Simulation summary

[r2SCAN] hexagonal ThIrSb in #186: resistivity at 300 K of a square wire 8 nm wide in r2SCAN = 130.8 μΩ cm
[HSE06] half-Heusler ScNiSb: calculated band gap = 0.39 eV [observed: band gap = 0.38 eV (Arrhenius fit of resistivity)]
[r2SCAN] NaSmTiO4 in P4/nmm: electronic permittivity = 4.15, lowest optical vibration at Γ = 59 cm⁻¹, highest vibration at Γ, with the longitudinal shift = 908 cm⁻¹, mean frequency of the polar vibrations = 143 cm⁻¹
[r2SCAN+U, at 0 K, by one route] triclinic Cs₂Ni(NO₃)₄ in #2: spontaneous polarisation = 0.0 μC/cm²
[r2SCAN] trigonal Li₃Pd₂H in #164: product of λ and the phonons' mean square energy in r2SCAN = 100 meV², logarithmic mean energy of the phonons that couple in r2SCAN = 17.4 meV, thermodynamic critical field at 0 K = 0 mT
[r2SCAN] hexagonal BaTiO₃ (barium metatitanate) in #186: formation energy = -3.38 eV per atom [observed: BaTiO3 (P4mm): formation enthalpy = -1647 kJ/mol (298 K)]
[linear response in r2SCAN] orthorhombic MgIn₂ in #65: electron-phonon coupling λ = 0.62
[r2SCAN] cubic PdGe₂ in #205: net magnetic moment = 0.00 μB per atom
[PBEsol] orthorhombic YRh₂Zn₃ in #51: formation energy = -0.51 eV per atom
[PBEsol] cubic Cs₂LiTlF₆ in #225: formation energy = -2.47 eV per atom
[r2SCAN] SrAl2As2 in R-3m, temperature: 300, grain: 50: lattice thermal conductivity along c at 300 K by the Boltzmann equation in r2SCAN = 9.71 W/(m K), share of the lattice thermal conductivity in r2SCAN at 300 K that is left in grains of 50 nm = 53 %
[r2SCAN] trigonal Ca₂OF₂ in #164: formation energy = -3.77 eV per atom
[r2SCAN+rVV10] orthorhombic KAgTe in #63: calculated band gap = 2.07 eV
[HSE06] cubic antiperovskite K₃OBr: calculated least direct gap = 2.20 eV
[r2SCAN] tetragonal PbThSe in #129: volume = 27.7 Å³ per atom
[phonons at Γ and the response to a field (r2SCAN)] rhombohedral LaInH₆ in #148, temperature: 300, bands: hse06, carriers: holes, doping: 19: static permittivity, as AMSET was given it = 25.2, polar phonon's effective energy = 94 meV
[r2SCAN+rVV10] tetragonal LaOs₂Ge₂ in #139: field gradient Vzz at La = -19.81 10²¹ V/m², asymmetry η of the gradient at La = 0.00, frequency of ¹³⁹La's highest NQR line = 21.14 MHz
[r2SCAN+rVV10, from the optical spectrum] Th2O2Te in I4/mmm: plasma energy of the free electrons = 2.53 eV
[HSE06] rhombohedral CaSnSe₂ in #166: volume = 27.2 Å³ per atom
[r2SCAN+D4] (NO2)BrF6 in P1: volume = 14.0 Å³ per atom
[r2SCAN] In5Sn3 in Pmma: net magnetic moment = 0.00 μB per atom
[r2SCAN+rVV10] KMgH2F in P4/mmm: formation energy = -1.44 eV per atom
[r2SCAN] hexagonal TaMoSe₄ in #187: root-mean-square Fermi velocity = 2.58 10⁵ m/s, difference between the highest and the lowest plasma frequency in r2SCAN = 1.80 eV
[r2SCAN+rVV10] LiCeNF2 in Cmcm: volume = 12.3 Å³ per atom